DFT results

formula; symmetry; case; functional; remark; top zone-centre optical mode [cm⁻¹]; observed
ordered Sr0.5Ca0.5F2; R-3m; +1.5% isotropic strain within the (0001) plane; PET-OMAD-S (machine-learned potential); without LO-TO splitting; 322; -
HfZrO4; P-4m2; +2% biaxial strain in the (001) plane; PBEsol; without LO-TO splitting; 640; -
S; P3_221; -; rev-vdW-DF2; without LO-TO splitting; 478; S (orthorhombic (rhombic), Fddd): highest zone-centre phonon 473 cm⁻¹ (polycrystal, 300 K, Raman-active Ag internal mode, Raman scattering)
Bi2Te2Se; R-3m; -4.5% biaxial strain in the (0001) plane, other dimensions held; GFN1-xTB (tight binding); without LO-TO splitting; 199; unstrained Bi2Te2Se (R-3m): highest zone-centre phonon 154.7 cm⁻¹ (4 K, Raman scattering)
ordered Mg0.5Zn0.5O; R-3m; uniaxial strain ∥ [0001]: -2.25%, transverse dimensions constant; PBE+U+D3(BJ)-ATM; without LO-TO splitting; 554; -
tetragonal GeO2; -; under uniaxial strain of +2% in the [001] direction; rSCAN; without LO-TO splitting; 867; unstrained GeO2 (rutile-type, P42/mnm): highest zone-centre phonon 873 cm⁻¹ (300 K, micro-Raman spectroscopy)
beta-Si3N4; -; -2.4% isotropic strain within the (0001) plane; PBEsol; without LO-TO splitting; 1077; unstrained Si3N4 (beta, P63/m): highest zone-centre phonon 1045 cm⁻¹ (ceramic, 300 K, micro-Raman)
Sn2CuAg; Pmma; -; SevenNet-l3i5 (machine-learned potential); without LO-TO splitting; 196; -
ordered Sn0.5Ge0.5S; R-3m; -; MACE-MPA-0 (machine-learned potential); without LO-TO splitting; 235; -
anatase HfO2; -; -; r2SCAN; without LO-TO splitting; 666; HfO2 (P21/c): highest zone-centre phonon 773 cm⁻¹ (Raman scattering)
Ba2FeTaO6; P4/mmm; -; PET-OMat-S (machine-learned potential); "not the ground state; without LO-TO splitting"; 689; -
ordered Si0.25Ge0.75; P-4m2; -; LDA; without LO-TO splitting; 404; -
RhIrAl2; P4/mmm; -; PBE; without LO-TO splitting; 410; -
Ge2CO2; -; nanosheet, under an in-plane biaxial strain of +1.5%; PBEsol; without LO-TO splitting; 799; -
ordered HgS0.5Se0.5; Amm2; -; rev-vdW-DF2; without LO-TO splitting; 197; -
Ga2AlPAs2; Imm2; -1% biaxial strain in the (001) plane; PBE; without LO-TO splitting; 409; -
ZrSiTe; P4/nmm; +1% isotropic strain within the (100) plane; r2SCAN+rVV10; without LO-TO splitting; 339; -
H2MnO2; -; nanosheet, under an in-plane biaxial strain of +1%; MACE-MPA-0 (machine-learned potential); without LO-TO splitting; 3720; -
TiPbO2Te; I4mm; -; MACE-MPA-0 (machine-learned potential); "doubtful: it relaxed to a cell whose proportions differ from the given one's by over 8%; without LO-TO splitting"; 483; -
cubic perovskite NbSrO3; Pm-3m; under uniaxial strain of -1.5% in the [110] direction; PET-OMAD-S (machine-learned potential); without LO-TO splitting; 628; -
rock-salt NbC; -; -1.6% isotropic strain within the (001) plane; PBEsol; without LO-TO splitting; 597; unstrained NbC (Fm-3m): zone-centre TO phonon 17 THz (zone-centre optical mode, TO and LO not distinguished)
CdCs2S2O6; R-3m; -; MACE-MPA-0+D3(BJ) (machine-learned potential); without LO-TO splitting; 847; -
VTa3S10; P4mm; -; PET-OMat-S (machine-learned potential); without LO-TO splitting; 507; -
rhombohedral MoS2; -; +0.75% isotropic strain within the (0001) plane; PBE+D3(BJ); without LO-TO splitting; 460; unstrained MoS2 (P63/mmc): highest zone-centre phonon 470 cm⁻¹ (300 K, infrared reflectivity)
Sc2MgGeO6; P2_1/c; -; PBEsol; without LO-TO splitting; 691; -
PbSiC2; R3m; -; PBEsol; without LO-TO splitting; 807; -
ordered Ga0.75In0.25Sb; Cm; -; MACE-MPA-0 (machine-learned potential); without LO-TO splitting; 199; -
h-BN; -; +1.5% biaxial strain in (0001), no Poisson relaxation; GFN1-xTB (tight binding); without LO-TO splitting; 1168; unstrained BN (hexagonal, AA' stacking, P63/mmc): highest zone-centre phonon 1366 cm⁻¹ (Raman spectroscopy)
ordered Sn0.75Si0.25O2; Cmmm; -; PBE; without LO-TO splitting; 755; -
ordered Hf0.5Ti0.5S2; P-3m1; +2% isotropic strain within the (0001) plane; PET-OMat-S+D3(BJ) (machine-learned potential); without LO-TO splitting; 341; -
B2 CsH; -; applied [110]–[001] shear of +1.5%; PBE; without LO-TO splitting; 303; -
CdCaSi2O6; C2/c; -; r2SCAN; without LO-TO splitting; 1066; -